Computed values

r2SCAN run on tetragonal Al8 Ge1 Ni1 (No. 123) finished: crystallographic density D_x = 3.77 g/cm3, formation energy with respect to competing phases = 101 meV/atom, cohesive energy = 3.79 eV/atom, density of states at the Fermi energy = 0.35 per eV per atom
r2SCAN+U+rVV10 run on monoclinic Fe1 O4 Rb1 Si1 (No. 4) finished: magnetic moment per atom = 0.00 μ_B/atom
r2SCAN run on tetragonal Ru2 Ta3 Ti1 W9 (No. 107) finished: magnetic moment per atom = 0.00 μ_B/atom
r2SCAN+rVV10 run on cubic Ba1 Hf1 K1 O6 W1 (No. 216) finished: formation energy per atom = -3.02 eV/atom
r2SCAN run on orthorhombic Eu1 O6 Ta2 (No. 62) finished: bulk modulus B = 145 GPa
r2SCAN run on perovskite YScO3 finished: crystallographic density D_x = 4.93 g/cm3, formation energy with respect to competing phases = 15 meV/atom, cohesive energy = 7.19 eV/atom [observed: density = 4.931 g/cm³ (perovskite, from unit-cell volume)]
r2SCAN+rVV10 run on tetragonal Be3 Ge1 P2 Te2 (No. 115), temperature: 300 finished: lattice contribution to the c-axis thermal conductivity at room temperature from Boltzmann transport theory at the r2SCAN level = 29.34 W/(m K)
r2SCAN run on trigonal Be2 C2 V1 (No. 164) finished: volume per atom = 7.6 Å³/atom
r2SCAN run on cubic O6 Pb1 Ra2 Ti1 (No. 225), (111) facet finished: surface energy γ = 1.22 J m-2
Boltzmann equation in r2SCAN+U, with Co's mass set to 27 run on rhombohedral Al3 Co1 O6 (No. 146), temperature: 300, grain: 20, mass of: Co, mass: 27.0 finished: directionally averaged κ_L at room temperature from the r2SCAN+U phonon BTE with one element's mass altered = 37.62 W/(m K), phonon thermal conductivity κ_ph in the best heat-conducting direction at room temperature with the mass of one atomic species altered (Boltzmann transport, r2SCAN with a Hubbard U correction) = 39.40 W/(m K), lattice thermal conductivity along the least conductive direction at room temperature (BTE, r2SCAN+U, atomic mass of one element modified) = 36.72 W/(m K), ratio of κ_ph in the most conductive direction to that in the least conductive at room temperature with one element assigned a different mass (BTE, r2SCAN with Hubbard U) = 1.07, isotopically pure κ_lat at room temperature (orientational average, phonon BTE, r²SCAN+U, mass substitution on one element) = 37.67 W/(m K), mean fractional linewidth ⟨Γ/ω⟩ at room temperature from the phonon BTE (r2SCAN+U, one element assigned a different mass) = 0.50 %
r2SCAN run on tetragonal ordered ZnSb1.5As0.5 (No. 76), (104) facet (remark: may be polar) finished: surface energy γ = 0.48 J m-2
derived from AMSET without the carriers' screening of phonons (r2SCAN's bands fitted to HSE06's, with spin-orbit coupling), and from the phonons' Boltzmann equation (r2SCAN) run on monoclinic O8 Pd3 Sn1 (No. 3) finished: figure of merit zT at 900 K and optimal electron doping, with κ_l scaled from its 300 K value = 0.2
r2SCAN+U, harmonic run on monoclinic O5 V2 (No. 14) finished: r2SCAN+U frequency of the lowest zone-center optical mode (imaginary reported as negative) = 61 cm^-1, highest Γ-point phonon frequency without LO-TO splitting (r2SCAN+U) = 1080 cm^-1, minimum phonon frequency over cell-doubling q-points calculated with r2SCAN+U (negative values indicate imaginary modes) = 45 cm^-1, imaginary soft-mode frequency from r2SCAN with a Hubbard U correction (most negative value, 0 if none) = 0 cm^-1, phonon ω_max (r2SCAN+U) = 1086 cm^-1, centroid of the r2SCAN+U phonon DOS = 413 cm^-1 [observed: O5 V2 (layered O5 V2 (PDF 41-1426), Pmmn): highest zone-centre phonon = 996 cm⁻¹ (powder, operando Raman spectroscopy)]
r2SCAN+rVV10 run on Cu2Be3Te4 (P-4m2) finished: magnetic moment per atom = 0.00 μ_B/atom
phonons alone in r2SCAN, at 300 K run on tetragonal ordered HfGe0.5Si0.5Te (No. 115) finished: electron MFP at room temperature from r²SCAN = 17.2 nm
HSE06 run on Ag2Ti4O9 (P-3c1) finished: computed minimum direct band gap = 3.51 eV, computed SOC-corrected band gap = 3.38 eV, crystallographic density D_x = 5.37 g/cm3, formation energy with respect to competing phases = 68 meV/atom
r2SCAN+rVV10 run on triclinic F8 In1 Nb4 O8 Tl3 (No. 1) finished: magnetic moment per atom = 0.00 μ_B/atom
r2SCAN+rVV10 run on cubic Pb3 Sn1 (No. 221) finished: bulk modulus B = 48 GPa
r2SCAN run on hexagonal Al1 As1 Be1 Te1 (No. 186), (11-21) facet (remark: may be polar) finished: surface energy γ = 0.80 J m-2
phonons at Γ and the response to a field (r2SCAN+rVV10) run on monoclinic Ba1 S6 Sn5 (No. 4), temperature: 600, bands: hse06, carriers: holes, doping: 19 finished: static dielectric constant used in AMSET = 38.2, effective polar-mode energy E_po = 23 meV
Boltzmann equation in r2SCAN run on trigonal Ba1 Ir2 P2 (No. 154), temperature: 300 finished: mean phonon thermal conductivity at room temperature calculated with the r2SCAN functional = 6.6 W/(m K), smallest eigenvalue of the κ_L tensor at room temperature (r2SCAN-BTE) = 5.69 W/(m K), ratio of maximum to minimum directional lattice thermal conductivity at room temperature from the Boltzmann transport equation with the r2SCAN functional = 1.48, average phonon linewidth-to-frequency ratio at room temperature from the Boltzmann transport equation with r2SCAN = 0.77 %, proportion of κ_L due to wave-like phonon tunnelling at room temperature (Boltzmann equation, r2SCAN) = 1.65 %
phonons alone in r2SCAN, at 300 K run on NaCl-type DyAs finished: electron MFP at room temperature from r²SCAN = 29.7 nm
MPB, on r2SCAN+rVV10 with the gap of HSE06 run on monoclinic ordered Hf0.5Zr0.5S3 (No. 6) finished: minimum wavelength for anomalous GVD in a waveguide = 723 nm
an index that was given by hand run on tri-α-PbO2-type ZnTa2O6, gap: HSE06, wavelength: 193, period: 100, width: 30, height: 150 (remark: with an index that was given by hand) finished: ER of the wire-grid polarizer (WGP) at 193 nm = 50.5 dB, wire-grid transmission for the passed polarisation at 193 nm = 28 %, real part of the film's complex refractive index at 193 nm = 2.20, extinction coefficient k of the film at 193 nm = 1.20
r2SCAN run on rhombohedral Bi1 Na1 S2 (No. 166) finished: crystallographic density D_x = 5.14 g/cm3, formation energy with respect to competing phases = -95 meV/atom, cohesive energy = 3.20 eV/atom
r2SCAN run on orthorhombic Si6 Ta2 W1 (No. 21) finished: formation energy per atom = -0.37 eV/atom
r2SCAN run on rhombohedral N4 Sc3 Zr2 (No. 166) finished: ρ(300 K) for 8 nm × 8 nm wire (r2SCAN, SOC-corrected where applicable) = 36.6 μΩ·cm, Drude relaxation time at room temperature (r2SCAN, with any spin-orbit correction) = 11.7 fs, electron-phonon resistivity at 77 K in the Ziman approximation = 2.15 μΩ·cm, Drude plasma energy at the r2SCAN level, with any correction for the spin-orbit interaction = 3.53 eV, r2SCAN phonon-limited temperature coefficient of resistivity α at room temperature with any correction for spin-orbit coupling = 0.451 % per K, resistivity anisotropy ρ_max/ρ_min (r2SCAN, with any spin-orbit correction) = 6.26
r2SCAN+rVV10 run on rhombohedral As1 Ga1 Si2 Te6 (No. 146) finished: bulk modulus B = 29 GPa
DD-r2SCANH run on α-NaVO3 (C2/c) finished: E_g^dir − E_g (DD-r2SCANH) = 0.04 eV
isotropic Eliashberg theory in PBEsol run on triclinic ordered Hf0.25Zr0.5Ti0.25Pt (No. 1) finished: isotropic Migdal–Eliashberg critical temperature = 0.0 K
r2SCAN+rVV10 run on AgHgInSe3 (C2221) finished: crystallographic density D_x = 6.68 g/cm3, formation energy with respect to competing phases = 4 meV/atom, cohesive energy = 2.86 eV/atom
r2SCAN run on tetragonal Bi1 In2 P1 (No. 122) finished: visible light transmission (VLT) at 10 nm film thickness = 31 %, quasi-static Q_LSPR (−ε_1/ε_2) at 633 nm = 0.00, reflectance R at λ = 633 nm = 44 %, difference in reflectivity between polarization directions at a wavelength of 633 nm = 4 points